| Crystal | Symmetry | Case | observed | Method | Result |
|---|---|---|---|---|---|
| GaAl2Sb2As | #156 | - | - | PBE | volume per atom 27.9 Å³ per atom |
| Sr4SiIBr3 | #215 | - | - | PET-OMat-S (machine-learned potential) | lowest zone-center optical phonon frequency (negative if imaginary) 43.92 1/cm |
| Mo-Al compound MoAl5 | #182 | - | volume = 15.43 Å³/atom (diffraction) | PET-OMat-S (machine-learned potential) | volume per atom 15.4 Å³ per atom |
| YZr2Ni3Al3 | Imm2 | -2.4% biaxial strain in the (001) plane | - | PBE | maximum first-shell Ni–neighbour separation r_max 2.794 Å; perpendicular strain ε⊥ along the (001) normal 2.193 % |
| titanium rhenium sulfide TiReS4 | #187 | under an applied pressure of 2 GPa | - | rev-vdW-DF2 | mean density of states in a window of roughly ±0.2 eV centred on EF 0.727 states/eV per atom; spin polarization near the Fermi level 17.96 %; maximum atom-resolved spin moment 0.180 μ_B |
| Si3Ge2Sn | P3m1 | +1.5% uniaxial strain along [1-100] | - | PBEsol | lattice parameter a 4.070 Å; lattice constant c 19.72 Å; mass per unit volume 4.129 g/cm³; average nearest-neighbor distance 2.433 Å; smallest first-neighbour distance of germanium 2.396 Å; maximum first-shell Ge–neighbour separation r_max 2.643 Å |
| alpha-Sr3P2O8 | R-3m | - | a = 5.388, c = 19.786 Å (300 K, diffraction), density = 4.53 g/cm³ (trigonal) | LDA | lattice parameter a 5.307 Å; lattice constant c 19.51 Å; mass per unit volume 4.742 g/cm³; average nearest-neighbor distance 1.750 Å; smallest first-neighbour distance of strontium 2.396 Å; maximum first-shell Sr–neighbour separation r_max 2.707 Å |
| In3Ga5Se8 | - | sheet | - | HSE06@PBE | computed minimum direct band gap 2.737 eV |